Simulation summary

## TaAg₂In (space group F-43m, cubic)
PBEsol results
enthalpy of formation: 0.4 eV/atom

## B2 VRu (space group Pm-3m, cubic)
vdW-DF-cx results
electronic density of states near the Fermi level (within about 0.2 eV): 1.633 states/eV per atom
Fermi velocity averaged over the Fermi surface: 2.979 10⁵ m/s

## Ag₂B (space group P6₃/mmc, hexagonal)
r²SCAN results
remark: without LO-TO splitting
top zone-centre optical mode: 417 cm⁻¹

## ordered VMo₀.₇₅W₀.₂₅ (space group Fmmm, orthorhombic)
PBEsol results
lowest zone-center optical phonon frequency (negative if imaginary): 155.3 cm⁻¹

## Zr₂B (space group R3m, rhombohedral)
HSE06 results
electronic density of states near the Fermi level (within about 0.2 eV): 0.447 states/eV per atom

## MnSTe (space group F-43m, cubic)
HISS results
mean atomic volume: 18 A^3/atom

## Sr₂Na₂NiO₂Se₂ (space group I4/mmm, tetragonal)
PET-OMat-S (machine-learned potential) results
lowest zone-center optical phonon frequency (negative if imaginary): 62.90 cm⁻¹

## zinc-blende aluminum nitride, under biaxial strain of +1% in the (001) plane
LDA results
mean atomic volume: 10 A^3/atom
experiment: unstrained AlN (P63mc): volume = 10.43 Å³/atom (diffraction)

## CuAuIn₄ (space group P4/mmm, tetragonal)
r²SCAN results
electronic density of states near the Fermi level (within about 0.2 eV): 0.325 states/eV per atom

## ordered CsLaZn₀.₅Cd₀.₅S₃ (space group Amm2, orthorhombic)
r²SCAN results
theoretical band-gap energy: 3.1 eV

## Au2NiGa (space group P4/mmm)
HSE06 results
theoretical band-gap energy: 0.0 eV

## Cs₃AgTe (space group P6₃/m, hexagonal)
SevenNet-l3i5 (machine-learned potential) results
remark: without LO-TO splitting
top zone-centre optical mode: 158 cm⁻¹

## ordered PbGe₀.₅Si₄.₅ (space group P3m1, trigonal)
PET-MAD-S 1.6 (machine-learned potential) results
elastic modulus C44: 31.11 GPa
Poisson's ratio ν_H in the Hill approximation: 0.271
polycrystalline longitudinal sound velocity: 5.205 km/s
transverse wave speed c_T in a polycrystalline solid: 2.920 km/s
Debye characteristic temperature from elastic data: 338.5 K

## MnMg₃Se₄ (space group P-42m, tetragonal)
PBEsol results
Debye characteristic temperature from elastic data: 227.4 K

## Na₂PdH₆ (space group Fm-3m, cubic)
PBEsol results
bulk modulus B_0: 24 GPa

## BaScMg2In2 (space group P-3m1)
LAK results
electronic density of states near the Fermi level (within about 0.2 eV): 0.587 states/eV per atom

## Rh₂ZnGe (space group P4/mmm, tetragonal)
PBEsol results
bulk modulus B_0: 205 GPa

## KH₄WNS₄ (space group I-4, tetragonal)
rVV10 results
remark: doubtful
harmonic mean of the directional hole effective masses: 2.484 mₑ

## Cu₂TlAlOSe₃ (space group P1, triclinic)
HSE06 results
enthalpy of formation: -0.7 eV/atom

## AuCd₂GaTe₄ (space group I-42m, tetragonal)
r²SCAN results
remark: without LO-TO splitting
top zone-centre optical mode: 192 cm⁻¹

## LaCd₂ (space group P6/mmm, hexagonal)
HSE06 results
electronic density of states near the Fermi level (within about 0.2 eV): 0.526 states/eV per atom
Fermi velocity averaged over the Fermi surface: 6.377 10⁵ m/s

## B₅P₃AsSb (space group R3m, rhombohedral), under +1.8% shear between [1-100] and [0001]
HSE06 results
theoretical band-gap energy: 0.7 eV

## Cu2InAlS2Se2 (space group C2)
PBEsol+D3(BJ) results
remark: doubtful: it includes the strain energy of another functional's geometry
enthalpy of formation: -0.5 eV/atom

## ordered Zr₁.₅Ti₀.₅ZnN (space group Pm, monoclinic)
r2SCAN+rVV10 results
mean atomic volume: 15 A^3/atom